Simulation summary

Formula, Symmetry, experiment, Theory, Remark, Magnetic moment [μB/atom]
orthorhombic CoPd, Pnma, "CoPd (alloy, Fm-3m): saturation moment per atom 1.165 μB (magnetic induction)", DFT (PBE), -, 1.1
InThSe3, P-3m1, -, r2SCAN+rVV10, -, 0.0
Ti2H3, P42/nnm, -, DFT (PBE), -, 0.0
orthorhombic Mn2ClF3, Imm2, -, r2SCAN+U, -, 0.0
cubic K2FeCl6, Fm-3m, -, DFT (PBE), -, 0.2
monoclinic SbCl3F6, P2_1/c, -, r2SCAN+D4, -, 0.0
β-mercury sulfide, -, -, r2SCAN+rVV10, -, 0.0
monoclinic sodium cobalt silicate, -, -, DFT (PBE), -, 0.0
Rb2GeS3, C2/m, -, DFT (PBE), -, 0.0
Sc4CF6, P-43m, -, r2SCAN meta-GGA, -, 0.0
monoclinic BiV2O6, C2/m, -, r2SCAN meta-GGA, the magnetic order is undecided, 0.0
rhombohedral Fe8O9, R-3, -, r2SCAN+U, -, 0.0
tetragonal LaInH, P4/mmm, -, r2SCAN meta-GGA, -, 0.2
orthorhombic vanadium(II) fluoride, P2_12_12, -, r2SCAN+U+rVV10, the magnetic order is undecided, 0.0
trigonal NaBa2LaSi2O8, P-3m1, -, HSE06 hybrid DFT, -, 0.0
monoclinic NaCu2P, C2/m, -, DFT (PBEsol), -, 0.0
fluorite protactinium dioxide, -, -, DFT (PBE), -, 0.0
cubic SrRuP, P2_13, -, r2SCAN+rVV10, -, 0.0
tetragonal BaAuTl3, I4mm, -, DFT (PBE), -, 0.0
Ta2AuBe3, P63/mmc, -, r2SCAN meta-GGA, -, 0.0
Li7Pd2As3, P3m1, -, r2SCAN meta-GGA, -, 0.0
Sr2TaMoO6, I4/m, -, r2SCAN+U, -, 0.0
epsilon-titanium hydride, -, -, DFT (PBE), -, 0.0
tetragonal BeAs2O6, I-42m, -, r2SCAN meta-GGA, -, 0.0